Within r2SCAN meta-GGA, trigonal CsSbP2O8 (P-3, no. 147) (+1.6% strain along the [0001] axis, no transverse cell relaxation) is found to have a conduction-band effective mass of 1.06 m₀.
Pd8In2Se (P4/mmm) (+6.75% shear strain between [100] and [001]) was studied in DFT-LDA, where its electronic DOS in a window of about ±0.4 eV centered on the Fermi energy equals 0.363 states/eV per atom, its strain energy equals 17.39 meV per atom and its shear component of the stress tensor equals 5.361 GPa.
Within r2SCAN meta-GGA, δ-NbN (remark: doubtful: it includes the strain energy of another functional's geometry) is found to have a formation energy from the elements of -1.15 eV atom⁻¹. As measured, NbN (phase not stated) has a formation enthalpy of -56.2 kcal/mol (298 K).
Within DFT (PBEsol), trigonal AlGaSb2 (P3m1, no. 156) is found to have a V/N of 28.8 Å³ per atom.
cubic PbTiO3 (Pm-3m) was studied in DFT-LDA, where its V/N equals 11.8 Å³ per atom. In the lab, PbTiO3 (P4mm) shows a volume of 12.66 Å³/atom (90 K, diffraction).
tetragonal Al2Ga2PAs3 (P-4m2, no. 115) (under biaxial strain of +0.5% in the (001) plane) was studied in PET-OMAD-S (machine-learned potential), where its V/N equals 22.3 Å³ per atom.
Within SevenNet-0 (machine-learned potential), tetragonal ZnCdTe2 (P-4m2, no. 115) is found to have a V/N of 32.8 Å³ per atom.
Within DFT (PBE), hexagonal GeSiO4 (P63, no. 173) (under biaxial strain of -1% in the (0001) plane) is found to have a computed band gap of 4.23 eV.
cubic Cd3SrF8 (Pm-3m, no. 221) (at 4 gigapascals) was studied in HSE06@PBE, where its computed direct band gap equals 5.766 eV.
Within PET-OMat-S (machine-learned potential), orthorhombic Pd2CoFe (Cmmm, no. 65) is found to have a bulk modulus of 131 GPa.
Within DFT (PBEsol), tetragonal NbZrSr2O6 (P4/mmm, no. 123) (at 3 gigapascals) is found to have a change in cell volume of -1.645 %.
monoclinic Mo4SSe7 (Pm, no. 6) (under uniaxial strain of -1.2% in the [100] direction) was studied in GFN1-xTB (tight binding) (remark: doubtful: it relaxed to a cell whose proportions differ from the given one's by over 8%), where its V/N equals 19.8 Å³ per atom.
Within SevenNet-0+D3(BJ) (machine-learned potential), tetragonal BSbO4 (I-4, no. 82) is found to have a wavenumber of the lowest-lying optical phonon at the Brillouin zone centre (negative if imaginary) of 156.3 cm⁻¹.
A 2D sheet of PbSe (uniaxially strained in-plane by +1%, normal to a shortest lattice vector, remaining dimensions unchanged) was studied in HSE06 hybrid DFT, where its E_vac − E_CBM equals 3.05 eV.
Within GFN1-xTB (tight binding), monoclinic AlGa7As8 (Cm, no. 8) (under biaxial strain of -2% in the (100) plane) is found to have a strain energy of 6.829 meV per atom and a direction-averaged in-plane stress σip (positive for tension) of -2.507 GPa.
Within r2SCAN meta-GGA, Ga4AlP5 (R3m) (remark: doubtful: it includes the strain energy of another functional's geometry) is found to have a formation energy from the elements of -0.56 eV atom⁻¹.
monoclinic GeSi3O8 (C2/m, no. 12) (under biaxial strain of -3% in the (100) plane) was studied in DFT (PBE), where its largest Si–ligand distance in the first coordination shell equals 1.878 angstrom and its strain along the (100) plane normal equals 2.949 %.
Within DFT (PBE), gamma-Fe (remark: not the ground state; doubtful) is found to have an electronic DOS in a window of about ±0.2 eV centered on the Fermi energy of 1.482 states/eV per atom, a C11 of 338.2 GPa, a C12 of 148.6 GPa, a ν (Hill average) of 0.227 and a longitudinal sound speed in the polycrystalline material of 6.740 km/s. In the lab, Fe (Fm-3m) shows a C11 of 154 GPa (fcc, 1428 K) and a C12 of 122 GPa (fcc, 1428 K). In the lab, Fe (Im-3m) shows a longitudinal speed of sound of 5.952 km/s. In the lab, Fe (α, bcc, Im-3m) shows a Poisson's ratio of 0.28.
Within DFT (PBE), tetragonal TiPbO2S (P4mm, no. 99) is found to have a directionally averaged hole effective mass (harmonic mean) of 0.518 m₀.
Within WC, zinc blende GeC (F-43m, no. 216) (under biaxial strain of -0.75% in the (110) plane) is found to have a directionally averaged hole effective mass (harmonic mean) of 0.343 m₀, a strain energy of 1.799 meV per atom and a direction-averaged in-plane stress σip (positive for tension) of -3.179 GPa.
rhombohedral PbBeSTe (R3m, no. 160) was studied in DFT-LDA, where its computed band gap equals 0.00 eV.
MnFeTe2 (P-3m1) was studied in r2SCAN meta-GGA (remark: doubtful), where its electronic DOS in a window of about ±0.2 eV centered on the Fermi energy equals 0.361 states/eV per atom and its spin polarization near the Fermi level equals 50.44 %.
BaCaRu2O6 (I-42m) (on the lattice of SrCaRu2O6) was studied in DFT (PBE), where its electronic DOS in a window of about ±0.2 eV centered on the Fermi energy equals 0.448 states/eV per atom, its spin polarization near the Fermi level equals -36.34 % and its maximum spin magnetic moment on a single atom equals 1.276 μ_B.
rhombohedral BiNbLi2O6 (R3, no. 146) was studied in DFT-LDA, where its Debye temperature from elastic constants equals 347.8 K.
Within DFT (PBEsol), SnSiO4 (Cmmm) (-4.5% biaxial strain in the (100) plane) is found to have a V/N of 9.3 Å³ per atom.
Within DFT (PBEsol), rhombohedral AlVO3 (R-3, no. 148) (under biaxial strain of -3% in the (0001) plane) is found to have an electronic DOS in a window of about ±0.2 eV centered on the Fermi energy of 0.358 states/eV per atom, a spin polarization near the Fermi level of -87.61 %, a maximum spin magnetic moment on a single atom of 0.703 μ_B, a strain energy of 15.20 meV per atom and a direction-averaged in-plane stress σip (positive for tension) of -6.535 GPa.
orthorhombic Sn2Ag3Cu3 (Pmm2, no. 25) (under biaxial strain of +2% in the (001) plane) was studied in PET-OMAD-S (machine-learned potential), where its strain energy equals 3.436 meV per atom and its direction-averaged in-plane stress σip (positive for tension) equals 1.974 GPa.
AuCoAs2 (P-3m1) (+3% biaxial strain in the (10-10) plane) was studied in LAK, where its electronic DOS in a window of about ±0.2 eV centered on the Fermi energy equals 0.669 states/eV per atom, its average Fermi velocity equals 3.407 10⁵ m/s and its direction-averaged in-plane stress σip (positive for tension) equals 3.094 GPa.
Within DFT (PBE), monoclinic Sn2Ge3Si3 (Cm, no. 8) (remark: doubtful: it includes the strain energy of another functional's geometry) is found to have a formation energy from the elements of 0.11 eV atom⁻¹.
TaMo (Pm-3m) was studied in DFT (PBE) (remark: without LO-TO splitting), where its maximum zone-center phonon frequency (no LO-TO splitting) equals 221 cm⁻¹.
Within LAK, monoclinic Mo2SSe2Te (P21/m, no. 11) (under biaxial strain of +2.4% in the (001) plane) is found to have a directionally averaged hole effective mass (harmonic mean) of 0.898 m₀.
Within DFT (PBE), pyrite-type OsTe2 (remark: doubtful: it includes the strain energy of another functional's geometry) is found to have a formation energy from the elements of -0.07 eV atom⁻¹.